According to PBE+D3(BJ), In2 N1 P1 (P-6m2, no. 187) has an average volume per atom of 24.3 Å³/atom.

At the DFT (LDA) level, Al1 B1 N2 (P-6m2, no. 187) (remark: doubtful: it relaxed to a cell whose proportions differ from the given one's by over 8%) shows an average volume per atom of 10.4 Å³/atom.

At the Tersoff (force field) level, 15R-SiC (R3m, no. 160) shows an average volume per atom of 10.1 Å³/atom. Measurements on SiC (P3m1) find a volume of 10.34 Å³/atom (diffraction).

At the DFT-PBE level, I1 In4 S1 Se2 (Cm, no. 8) shows an average volume per atom of 32.2 Å³/atom.

At the DFT-PBE level, B1 Li1 Se2 (Cm, no. 8) (remark: doubtful: it relaxed to a cell whose proportions differ from the given one's by over 8%) shows an average volume per atom of 22.6 Å³/atom.

At the SevenNet-l3i5 (machine-learned potential) level, TaMo5 (P2/m) (+3% uniaxial strain along [010]) shows an average volume per atom of 16.3 Å³/atom.

According to MACE-MPA-0 (machine-learned potential), Cu4Cd4AsP3 (P-43m) has an average volume per atom of 18.8 Å³/atom.

According to DFT-PBE, MgCuO2 (P-6m2) has an average volume per atom of 11.2 Å³/atom.